First-principles data

- K2UGeO6 (P42/m): DFT-r2SCAN rigidity modulus 29.7 GPa, Young's modulus 77.2 GPa, Poisson's coefficient ν 0.30, ρ 4.96 g cm⁻³, bulk modulus of elasticity 63.1 GPa, universal elastic anisotropy index 0.38
- layered lithium cobalt dioxide: r2SCAN+U rigidity modulus 105 GPa, Young's modulus 260 GPa, Poisson's coefficient ν 0.24, ρ 5.10 g cm⁻³, bulk modulus of elasticity 158 GPa, universal elastic anisotropy index 0.81 [experiment: shear modulus = 80 GPa (pulse-echo ultrasound), Young's modulus = 191 GPa (nanoindentation), Poisson's ratio = 0.24 (pulse-echo ultrasound), density = 5.05 g/cm³ (layered rhombohedral), bulk modulus = 149 GPa]
- monoclinic CsRbTiS3 (C2/m): r2SCAN+rVV10 rigidity modulus 8.6 GPa, Young's modulus 22.6 GPa, Poisson's coefficient ν 0.31, ρ 3.10 g cm⁻³, bulk modulus of elasticity 19.3 GPa, universal elastic anisotropy index 2.1
- trigonal BaMg2(PO4)2 (P-3): DFT-r2SCAN rigidity modulus 25.4 GPa, Young's modulus 68.3 GPa, Poisson's coefficient ν 0.35, ρ 3.13 g cm⁻³, bulk modulus of elasticity 73.3 GPa, universal elastic anisotropy index 0.30
- RaGe6N8 (Imm2): DFT-r2SCAN rigidity modulus 80.7 GPa, Young's modulus 201 GPa, Poisson's coefficient ν 0.25, ρ 6.11 g cm⁻³, bulk modulus of elasticity 133 GPa, universal elastic anisotropy index 0.36
- cubic Hf2TaN4 (Fd-3m): DFT-r2SCAN rigidity modulus 109 GPa, Young's modulus 285 GPa, Poisson's coefficient ν 0.31, ρ 11.1 g cm⁻³, bulk modulus of elasticity 249 GPa, universal elastic anisotropy index 0.02
- trigonal BaMgAu2Ga2 (P-3m1): DFT-r2SCAN rigidity modulus 30.7 GPa, Young's modulus 79.8 GPa, Poisson's coefficient ν 0.30, ρ 8.40 g cm⁻³, bulk modulus of elasticity 64.9 GPa, universal elastic anisotropy index 0.68
- cubic ScIrZn4 (F-43m): DFT-r2SCAN rigidity modulus 92.4 GPa, Young's modulus 229 GPa, Poisson's coefficient ν 0.24, ρ 9.72 g cm⁻³, bulk modulus of elasticity 148 GPa, universal elastic anisotropy index 0.01
- Zr2Ru5InSi2 (P4/mbm): DFT-r2SCAN rigidity modulus 104 GPa, Young's modulus 268 GPa, Poisson's coefficient ν 0.29, ρ 9.12 g cm⁻³, bulk modulus of elasticity 209 GPa, universal elastic anisotropy index 0.13
- orthorhombic CuPtGaO4 (Imma): DFT-r2SCAN rigidity modulus 64.4 GPa, Young's modulus 172 GPa, Poisson's coefficient ν 0.33, ρ 8.43 g cm⁻³, bulk modulus of elasticity 173 GPa, universal elastic anisotropy index 0.25
- tetragonal Pt9In2Sn (P4/mmm): DFT-r2SCAN rigidity modulus 71.1 GPa, Young's modulus 193 GPa, Poisson's coefficient ν 0.35, ρ 18 g cm⁻³, bulk modulus of elasticity 220 GPa, universal elastic anisotropy index 0.14
- tetragonal LaMnIn5 (P4/mmm): DFT-r2SCAN rigidity modulus 31.0 GPa, Young's modulus 78.2 GPa, Poisson's coefficient ν 0.26, ρ 7.22 g cm⁻³, bulk modulus of elasticity 54.0 GPa, universal elastic anisotropy index 0.12
- orthorhombic BaYAgSe2S (Cmcm): r2SCAN+rVV10 rigidity modulus 31.8 GPa, Young's modulus 79.8 GPa, Poisson's coefficient ν 0.26, ρ 5.67 g cm⁻³, bulk modulus of elasticity 54.3 GPa, universal elastic anisotropy index 0.17
- NbRh2Zn (I4/mmm): DFT-r2SCAN rigidity modulus 83.5 GPa, Young's modulus 223 GPa, Poisson's coefficient ν 0.34, ρ 10.4 g cm⁻³, bulk modulus of elasticity 226 GPa, universal elastic anisotropy index 1.1
- TbS2 (P21/c): DFT-r2SCAN rigidity modulus 48.9 GPa, Young's modulus 124 GPa, Poisson's coefficient ν 0.26, ρ 6.08 g cm⁻³, bulk modulus of elasticity 86.6 GPa, universal elastic anisotropy index 0.25
- cubic LiMg2Ga (Fm-3m): DFT-r2SCAN rigidity modulus 30.5 GPa, Young's modulus 74.7 GPa, Poisson's coefficient ν 0.22, ρ 2.87 g cm⁻³, bulk modulus of elasticity 45.3 GPa, universal elastic anisotropy index 1.2